Computed values

Q: What does vdW-DF3-opt1 give for the (100) face of Ca$_{2}$MgSe$_{3}$ (#71) (film thickness 4.0 Å)?
A: The calculated direct gap E$_{g}$,dir is 2.345 eV.

Q: What does hybrid DFT (HSE06) give for the (100) face of BaAgSb (#109) (film thickness 4.7 Å)?
A: The calculated direct gap E$_{g}$,dir is 1.119 eV.

Q: What does TASK give for the (100) face of CdHg$_{4}$S$_{2}$Se$_{3}$ (#119) (film thickness 6.4 Å)?
A: The calculated direct gap E$_{g}$,dir is 1.353 eV.

Q: What does HISS+SOC give for the (0001) face of YF$_{3}$ (#165) (film thickness 3.5 Å)?
A: The calculated direct gap E$_{g}$,dir is 9.531 eV.

Q: What does DFT (LDA) give for the (010) face of BiSO$_{3}$F (#11) (film thickness 7.1 Å)?
A: The calculated direct gap E$_{g}$,dir is 2.831 eV.

Q: What does r2SCAN+D4 give for the (110) surface of Na5Cl4Br (C2/m) (15.1 Å film)?
A: The calculated direct gap E$_{g}$,dir is 5.084 eV.

Q: What does HSEsol give for a two-dimensional crystal of HfS$_{2}$ (#166) (number of layers: 2)?
A: The calculated direct gap E$_{g}$,dir is 2.874 eV and the reciprocal of the direction-averaged inverse hole effective mass is 0.251 mₑ.

Task: estimate the HSE06+D3(BJ) result for a sheet of HfSeHBr (R3m) (1 layer).
Answer: calculated direct gap E$_{g}$,dir 3.053 eV and reciprocal of the direction-averaged inverse hole effective mass 0.504 mₑ

Task: estimate the DFT-PBEsol result for the (010) surface of TaO2 (P21/c) (7.2 Å film).
Answer: calculated direct gap E$_{g}$,dir 0.606 eV
Experimentally, TaO2 (P42/mnm) has a band gap of 0.3 eV (film, spectroscopic ellipsometry).

Q: What does DFT (r2SCAN) give for the (11-20) face of CdS (#160) (film thickness 8.2 Å)?
A: The calculated direct gap E$_{g}$,dir is 2.190 eV.
As measured, bulk CdS (P63mc) has a band gap of 2.4 eV (bulk).

Q: What does DFT-PBEsol give for the (001) face of BeP$_{2}$ (#92) (film thickness 4.2 Å)?
A: The calculated direct gap E$_{g}$,dir is 1.651 eV.

Task: estimate the hybrid DFT (HSE06) result for Y$_{2}$ScIn$_{3}$Se$_{6}$ (#12).
Answer: calculated direct gap E$_{g}$,dir 1.503 eV